We ran PBE on CSi3 (space group P3m1) (-2.4% uniaxial strain along [0001]) and found that its average DOS within approximately ±0.2 eV of the Fermi level is 0.189 states/eV per atom, its Fermi velocity averaged over the Fermi surface is 4.397 10⁵ m/s and its stress along the uniaxial loading direction (positive for tension) is -6.803 GPa.
We ran GW (G0W0 from PBE) on FeSi-type RuSi (space group P213) (remark: doubtful: the step to a band edge, which was taken from another method's bands, may not hold here) and found that its theoretical lowest direct band-gap energy E_dir is 0.421 eV. Measurements on it find a band gap of 0.31 eV (activated resistivity).